Computed values

Compound	Symmetry	Case	Method	Remark	Result	expt.
BrCl5InLiNa2	No. 1	-	r²SCAN	-	CBM effective mass 0.86 m0	-
ClISe	No. 1	-	GW (G0W0@HSE06)	-	calculated band gap Eg 2.65 eV	-
MnGaSn	I4mm	-	PBEsol+DMFT	not the ground state	maximum long-time d-shell magnetic moment in the paramagnetic phase 1.590 Bohr magnetons; max. d-shell μ_inst 2.471 Bohr magnetons; quasiparticle mass enhancement factor m*/mb 3.127	-
ScInGaAl	Pmmm	-	r²SCAN	without LO-TO splitting	highest Γ-point phonon frequency 286 cm^-1	-
ZrMo2C2	Immm	-	GGA-PBEsol	-	average volume per atom 13.1 Å3/atom	-
AgAuCaIn	No. 216	-	HSE	-	bulk modulus 61 GPa	-
AgAl5	No. 12	in the NiAl5 lattice	HSE12s	-	DOS within ~0.2 eV of EF 0.312 states/eV per atom	-
NiV2	No. 69	+1% biaxial strain parallel to (010)	r²SCAN	-	DOS within ~0.2 eV of EF 0.984 states/eV per atom; mean Fermi speed 3.417 10⁵ m/s; strain energy 2.107 meV/atom; mean biaxial stress (tension positive) 2.547 GPa	-
AgCuTi	No. 107	-	PET-OMat-S (machine-learned potential)	-	lowest zone-centre optic mode frequency (negative when imaginary) 160.0 cm^-1	-
CrCuSe2	No. 160	under 15 GPa	r2SCAN+rVV10	-	average volume per atom 16.5 Å3/atom	CrCuSe2 (R3m) at ambient pressure: volume 18.89 Å³/atom (diffraction)
MnFe2Ni3	P4/mmm	-	vdW-DF-C09	-	net magnetic moment μ 1.82 Bohr magnetons per atom	-
AlCuTa	No. 74	-	r²SCAN	-	average volume per atom 14.3 Å3/atom	-
CoMnNiPt	No. 47	-0.75% biaxial strain parallel to (001)	HSE	-	lowest zone-centre optic mode frequency (negative when imaginary) 149.2 cm^-1	-
B3P2Sb	Imm2	-	PBEsol+D3(BJ)	-	calculated band gap Eg 0.49 eV	-
NbO7Sr2Ta	No. 8	-	SevenNet-l3i5 (machine-learned potential)	-	average volume per atom 18.4 Å3/atom	-
YSn2N3	P-3m1	-	HSE	-	average volume per atom 14.2 Å3/atom	-
CsF6LiPt	No. 149	-	r²SCAN	-	average volume per atom 17.8 Å3/atom	-
CsCl-type SrTe	-	-	PET-MAD-S 1.6 (machine-learned potential)	-	average volume per atom 33.8 Å3/atom	-
B2 CoGa	No. 221	-	SG4	without LO-TO splitting	highest Γ-point phonon frequency 248 cm^-1	-
Mg2Se3Te2Zn3	No. 8	-	r²SCAN	doubtful	reciprocal of the direction-averaged inverse hole effective mass 0.368 m0	-
MgPb4S5	No. 160	-	DFT-LDA	-	ΔHf -0.60 eV atom⁻¹	-
ZrGe2	Cmcm	-	GGA-PBEsol	-	ΔHf -0.70 eV atom⁻¹	-
Mo	Fddd	-	r2SCAN+SOC	-	DOS within ~0.2 eV of EF 0.690 states/eV per atom; mean Fermi speed 5.145 10⁵ m/s	-
InSn2	No. 69	-	GGA-PBEsol	-	DOS within ~0.2 eV of EF 0.502 states/eV per atom; mean Fermi speed 11.96 10⁵ m/s	-